## Ge3Si3N8 (R3), neutral missing Si atom, 28-atom host supercell
PBE results
calculated max. energy gap near EF: 1.895 eV
calculated energy of the lowest unoccupied state relative to the highest occupied state: 0.112 eV

## lautite (CuAsS) (Pnma)
PBE results
volume per atom: 20 Å3/atom
experiment: volume = 19.35 Å³/atom (298 K, diffraction)

## defect chalcopyrite zinc aluminum selenide, neutral missing Zn atom, 35-atom host supercell
PBE results
net μ_spin per cell: 2 Bohr magnetons
highest spin moment of any atom: 0.190 Bohr magnetons

## WMoSe4 (Pmmn)
r²SCAN+D3(BJ)-ATM results
volume per atom: 21 Å3/atom

## NbMoSSe3 (P3m1), neutral S vacancy, 24-atom cell
GFN1-xTB (tight binding) results
remark: doubtful: it relaxed to a cell whose proportions differ from the given one's by over 8%
DOS near EF (about ±0.4 eV): 0.479 states/eV per atom

## AlN (Fm-3m), (001) surface, 18.2 Å film
r²SCAN+rVV10 results
surface energy γ: 1.8 J/m2

## Ti2CN (R-3m), (11-20) surface, 4.5 Å film
r²SCAN results
work function: 3.7 eV

## Pt6GaSn (P4/mmm), substitutional As impurity at the Sn site, substituted fraction x = 1/4
PBE results
lattice parameter along the a axis: 3.998 Å
cell length c: 7.997 Å
⟨dNN⟩ (dopant site, 12-fold coordination): 2.836 Å
volumetric strain based on volume per atom: -0.236 %

## InGaAs2 (Pm), neutral Ga self-interstitial, relative to the pure elements, supercell of 32 atoms
MACE-MPA-0 (machine-learned potential) results
defect formation energy: 1.4 eV

## WMoS3Se (P3m1), substitutional Bi impurity at the S site (site 2 of 3), with 8.33% bismuth
HSE06 results
calculated max. energy gap near EF: 0.933 eV
calculated energy of the lowest unoccupied state relative to the highest occupied state: 0.000 eV

## hexagonal sodium antimonide (0001) surface (P6_3/mmc), film 4.8 angstroms in thickness
r²SCAN results
E_vac − E_CBM: 1.8 eV
experiment: Na3Sb (P63/mmc): electron affinity = 2.1 eV

## Ga6SbBi5 (Pmm2), neutral missing Ga atom (site 2 of 4), relative to the pure elements, supercell of 24 atoms
PBEsol results
defect formation energy: 1.2 eV

## PtSn4-type IrSn4 (110) surface, film 5.6 angstroms in thickness
PBE results
DOS near EF (about ±0.2 eV): 0.549 states/eV per atom

## PtPdGeSi (010) surface (Pmc2_1), film 12.2 angstroms in thickness
PBEsol results
work function: 4.4 eV

## Al2AsSb (R3m)
PET-MAD-S 1.6+D3(BJ) (machine-learned potential) results
heat of formation: -0.4 eV per atom

## Pb5Se4Te (100) surface (C2/m), film 12.6 angstroms in thickness
PBE results
ionization potential: 4.6 eV

## Fe (iron) (Fm-3m), (111) surface, film 5.9 angstroms in thickness
revPBE results
calculated energy gap: 0.0 eV
experiment: bulk Fe (Im-3m): band gap = 0 eV (a metal, no gap)

## alpha-stannous oxide
SevenNet-l3i5 (machine-learned potential) results
remark: doubtful: it includes the strain energy of another functional's geometry
heat of formation: -1.3 eV per atom
experiment: formation enthalpy = -280.7 kJ/mol (298 K)

## Zr2Ta3 (R-3m), neutral missing Zr atom, supercell of 35 atoms, under zirconium-rich conditions
PBEsol results
defect formation energy: 0.4 eV

## Fe2AlB2 MAB phase (100) surface, film 7.2 angstroms in thickness
PBEsol results
surface energy γ: 3.3 J/m2

## Cd2I3Cl (R-3m), two-dimensional (2D) nanosheet, 2L
r²SCAN+D3(BJ) results
CBM effective mass: 0.44 m₀

## SrFe4Sb12 (Im-3), Ru substituting for Fe, 12.5% Ru
revPBE results
net μ_spin per cell: 3.898 Bohr magnetons
highest spin moment of any atom: 0.820 Bohr magnetons

## infinite-layer CaCuO2, substitutional Bi impurity at the Cu site, substituted fraction x = 1/8
r²SCAN results
lattice parameter along the a axis: 3.903 Å
cell length c: 3.196 Å
⟨dNN⟩ (dopant site, 4-fold coordination): 2.156 Å
volumetric strain based on volume per atom: 4.744 %

## MnCoPtNi, (110)-oriented slab, ≈8-Å-thick layer, indices in the ordered crystal's lattice basis
AM05 results
DOS near EF (about ±0.2 eV): 1.162 states/eV per atom
spin polarization near EF: -34.65 %
highest spin moment of any atom: 3.718 Bohr magnetons

## WMoTe4 (Pmma), two-dimensional (2D) nanosheet, number of layers: 1
HSE06@PBE results
calculated energy gap: 1.5 eV

## Pd2GeSi (010) surface (P2_1/m), film 3.5 angstroms in thickness
PBEsol results
DOS near EF (about ±0.2 eV): 0.534 states/eV per atom

## Ga2Al2P3As (R3m), (11-20) surface, 5.9 Å film
PBE results
nearest-neighbor distance averaged over all atoms: 2.373 Å
slab thickness d between the centres of the outermost atoms: 4.563 Å
minimum atomic pair distance r_min: 2.338 Å

## CoPdNi (110) surface (I4mm), film 3.7 angstroms in thickness
PBEsol results
work function: 5.0 eV

## Ag (elemental silver), (111)-oriented slab, ~12 Å thick, outermost Ag replaced by Cu
PW91 results
remark: doubtful
work function: 4.3 eV

## BaSi (Cmcm), (100) surface, 12.3 Å film
LDA results
DOS near EF (about ±0.2 eV): 0.681 states/eV per atom

## Lu2TaNbO8 (P2), substitutional Br impurity at the O site (site 1 of 4), substituted fraction x = 1/16
PBE results
substitution energy: 5.8 eV

## Ga2AsN (010) surface (Cm), film 16.0 angstroms in thickness
PBEsol results
surface energy γ: 0.7 J/m2